At the r2SCAN level, W₂MoSi₆ (001) (C222) (thickness t = 19.9 Å) (remark: doubtful: it includes the strain energy of another functional's geometry) shows a surface energy σ of 2.1 J/m². At the PBE level, ScInGa₂O₆ (101̄0) (P3̄m1) (thickness t = 8.6 Å) (remark: doubtful: it includes the strain energy of another functional's geometry) shows a surface energy σ of 1.0 J/m². According to RPBE+U, MgHgZnS₃ (112̄0) (P3m1) (thickness t = 4.0 Å) (remark: doubtful: it includes the strain energy of another functional's geometry) has a surface energy σ of 0.1 J/m². According to PBEsol, the (001) surface of CoB (Pnma) (5.8 Å film) has a nearest-neighbor distance averaged over all atoms of 1.884 Å, a distance between the top and bottom atomic planes of the slab of 4.571 Å and a smallest interatomic separation of 1.726 Å. According to optB86b-vdW, TaCo2Ag (P4/mmm) (remark: doubtful: it includes the strain energy of another functional's geometry) has a formation energy of 0.1 eV per atom. At the PBE level, zincblende Si₀.₅Ge₀.₅ (110) (F4̄3m) (5.9 Å film with H-terminated surfaces) (remark: doubtful: it includes the strain energy of another functional's geometry) shows a surface energy referenced to the bulk and molecular H₂ of 0.222 J/m². At the HSE06@PBE level, ordered Ga₀.₂Al₀.₈P (100) (Imm2) (thickness t = 5.8 Å) shows a theoretical band gap of 1.0 eV. At the PET-OMat-S (machine-learned potential) level, the neutral Sr vacancy (VSr) in B1 SrSe (Se-rich environment, 32 atoms per supercell) shows an energy of formation of 2.2 eV. At the r2SCAN level, a (110)-oriented slab of CaAu₂Cd (ca. 7 Å thick, outermost calcium exchanged for magnesium) (remark: doubtful) shows a workfunction of 4.3 eV. According to PBEsol, ordered MoGe₀.₅Si₁.₅ (010) (Amm2) (thickness t = 4.6 Å) has a density of states within about 0.2 eV of the Fermi energy of 0.686 states/eV per atom. At the PBE level, 3C-Ag (remark: doubtful) shows a density of states within about 0.4 eV of the Fermi energy of 0.314 states/eV per atom. According to PBE, TiNbC (112̄0) (P3m1) (thickness t = 7.7 Å) has a surface energy σ of 2.7 J/m². According to PBE+D3(BJ), neutral antisite Al on the Ga sublattice (AlGa) in β-GaAlO₃ (30-atom host supercell, chemical potentials taken from the elemental phases) (remark: doubtful: it includes the strain energy of another functional's geometry) has an energy of formation of -2.9 eV. At the PET-OMAD-S (machine-learned potential) level, InGaAlAs₃ (010) (Imm2) (thickness t = 8.2 Å) shows a surface energy σ of 0.6 J/m². At the revPBE+D3(BJ) level, a neutral Li interstitial in K2GeAs2 (Ibam) (30-atom cell, from the pure elements) (remark: doubtful: it includes the strain energy of another functional's geometry) shows an energy of formation of -0.1 eV. At the PBE+D3(BJ) level, the neutral Cu vacancy (VCu) (site 3 of 4) in InCu₇O₄ (C2/m) (24-atom host supercell, chemical potentials taken from the elemental phases) (remark: doubtful: it includes the strain energy of another functional's geometry) shows an energy of formation of 0.5 eV. At the PBEsol level, MgZnSiO₄ (I2₁2₁2₁) shows a unit cell dimension a of 6.516 Å, a cell parameter along the b axis of 6.827 Å and a unit cell dimension c of 7.134 Å. According to PBE, chalcopyrite CuGaSe₂ (110) (thickness t = 5.9 Å) has a theoretical band gap of 0.6 eV. In experiments on bulk CuGaSe2 (chalcopyrite, I-42d), the band gap is 1.67 eV (direct). According to r2SCAN, substitutional Al (AlPd) in fcc Pd (1 out of 27) has a unit cell dimension a of 3.905 Å, an average distance from the dopant site to its 12 nearest neighbors of 2.727 Å and a change in cell volume per atom of -0.454 %. At the PBE level, vacancy-ordered double perovskite Cs₂TiCl₆ (111) (thickness t = 17.6 Å) (remark: doubtful: it includes the strain energy of another functional's geometry) shows a surface energy σ of 0.0 J/m². According to PBEsol, a neutral C-on-Mo antisite in MoSiC2 (R3m) (28-atom cell) has a density of states within about 0.4 eV of the Fermi energy of 0.420 states/eV per atom. According to PBE, α-quartz SiO₂ (P3₂21) (remark: doubtful: it includes the strain energy of another functional's geometry) has a formation energy of -2.8 eV per atom. In the lab, it shows a formation enthalpy of -911 kJ/mol (α-quartz, 298 K). According to PBE, Pb substituting for Bi (site 1 of 3) in a sheet of Bi3SbTe6 (1 in 6) has a unit cell dimension a of 4.396 Å, a cell parameter along the b axis of 7.618 Å, an out-of-plane distance between the outermost atoms of 7.578 Å, an average distance from the dopant site to its 6 nearest neighbors of 3.224 Å and a change in the in-plane area per atom of -0.086 %. At the PW91 level, Au₃Cd₂ (001) (C2/m) (thickness t = 9.5 Å) shows a theoretical band gap of 0.0 eV. According to r2SCAN, Li₂CO₃ (C2/m) has a theoretical band gap of 5.3 eV. In the lab, Li2CO3 (C2/c) shows an optical gap of 7.5 eV (roughly, between 7.1 and 7.6 eV by the onset's assumed shape, at 295 K, by reflection electron energy loss spectroscopy). According to BLYP, bcc Mo has a cell volume per atom of 16 Å³/atom. Experimentally, it has a volume of 15.57 Å³/atom (diffraction). At the r2SCAN level, the (110) surface of Ta3Ti (Fm-3m) (4.7 Å film) shows a workfunction of 4.5 eV. At the PBEsol level, neutral antisite Nb on the Ta sublattice (NbTa) in ordered Ta₀.₂₅Nb₀.₇₅Sb (Pmm2) (32-site supercell) shows an average outward breathing displacement of the defect's nearest neighbours of -0.003 Å and a maximum atomic displacement in the host lattice of 0.006 Å. According to PET-MAD-S 1.6 (machine-learned potential), chalcopyrite BeSnP₂ has a formation energy of -0.3 eV per atom. At the PBEsol level, neutral antisite In on the As sublattice (InAs) (next to 2 Al and 2 In) in Al₃InSb₂As₂ (Pmm2) (32-site supercell) shows an average outward breathing displacement of the defect's nearest neighbours of 0.135 Å and a maximum atomic displacement in the host lattice of 0.258 Å. At the PBEsol level, the neutral N vacancy (VN) in w-BN (36-site supercell) (remark: doubtful) shows a total spin moment per cell of 0.969 μB. At the PW91 level, the (001) surface of karrooite (MgTi2O5) (Cmcm) (5.0 Å film) (remark: doubtful: it includes the strain energy of another functional's geometry) shows a surface energy σ of 1.1 J/m².